First-principles data

| crystal | space group | experiment | method | remark | top zone-centre optical mode [1/cm] |
|---|---|---|---|---|---|
| Sr3Al3Si2SbO14 | P321 | - | PBEsol | without LO-TO splitting | 977 |
| ordered Sn0.25Si0.75O2 | C2 | - | MACE-MPA-0 (machine-learned potential) | without LO-TO splitting | 1141 |
| Co-Pd-Pt compound CoPd2Pt4 | R3m | - | EAM (force field) | without LO-TO splitting | 248 |
| Zn2Ti2SnO8 (zinc titanium tin oxide) | C2/m | - | LC-ωPBE | without LO-TO splitting | 735 |
| Pb2In2O5 (lead indium oxide) | Immm | - | SevenNet-l3i5 (machine-learned potential) | without LO-TO splitting | 798 |
| Ca3Ag2Ga | P4/mmm | - | HISS | without LO-TO splitting | 165 |
| Nb-W-Co-Al compound NbWCoAl6 | P2 | - | PET-OMat-S (machine-learned potential) | without LO-TO splitting | 409 |
| CO2 | P4_2/mnm | CO2 (alpha-CO2 (cubic), Pa-3): highest zone-centre phonon = 2344 cm⁻¹ (film, 65 K, infrared transmission spectroscopy) | LDA | without LO-TO splitting | 2389 |
| Ni-Ag-Cu-In compound Ni3AgCu4In4 | P3m1 | - | PET-OMat-S (machine-learned potential) | without LO-TO splitting | 193 |
| Ti2Nb2NiAl7 | Imm2 | - | PET-OMat-S (machine-learned potential) | without LO-TO splitting | 371 |
| YMnNiP2 (yttrium manganese nickel phosphide) | I-4m2 | - | MACE-MPA-0 (machine-learned potential) | without LO-TO splitting | 296 |
| C23H25NO4 | P-1 | - | r²SCAN+D3(BJ) | without LO-TO splitting | 3294 |